Crystal	Space group	System	expt.	Functional	Remark	Atomic volume [Å³ per atom]
Cs$_2$Pb$_2$O$_3$	I2$_1$3, cubic	-	-	r²SCAN+rVV10	-	26.1
Cu$_2$CdPbS$_2$Te$_2$	Fmm2, orthorhombic	pressure: 2 GPa	-	DFT-HSE06	-	25.5
TaNb2Cu6In3	Cmmm	-	-	r²SCAN+D3(BJ)+SOC	-	15.3
MgCd3STe3	Pm	-	-	optB88-vdW	-	33.1
Mo2N	P63/mmc	-	Mo2N (I41/amd): volume 11.76 Å³/atom (diffraction)	DFT-HSE06	-	11.8
BaLaGa$_2$O$_6$	Fm-3m, cubic	-	-	DFT (LDA)	-	12.0
ordered AlAs$_{0.75}$Sb$_{0.25}$	R3m, rhombohedral	-	-	MS-B86bl	-	25.0
Cu$_2$CdTiS$_4$	I-42m, tetragonal	-	-	N12	-	19.6
SbNTe	P21/c	+1% biaxial strain in the (001) plane	-	PET-OMat-S+D3(BJ) (machine-learned potential)	doubtful: it relaxed to a cell whose proportions differ from the given one's by over 8%	34.0
MnNi5P	P4/mmm	-	-	DFT-PBEsol	-	11.1
Nb4Li3	P6/mmm	-	-	MS-PBEl	-	16.3
ordered Cd$_{0.5}$Hg$_{0.5}$Te	P-4m2, tetragonal	4/4 superlattice	-	PET-MAD-S 1.6 (machine-learned potential)	-	35.4
Ti$_2$Sn	P6$_3$/mmc, hexagonal	-	volume 17.81 Å³/atom (diffraction)	vdW-DF3-opt2	-	18.0
CaCo$_3$B$_2$	P6/mmm, hexagonal	-	-	DFT-r2SCAN	-	10.6
Ba$_2$TlTaO$_6$	Fm-3m, cubic	-	-	DFT-PBEsol	-	14.8
HgZn$_3$S$_2$Se$_2$	Cmm2, orthorhombic	-	-	r²SCAN-L	-	22.9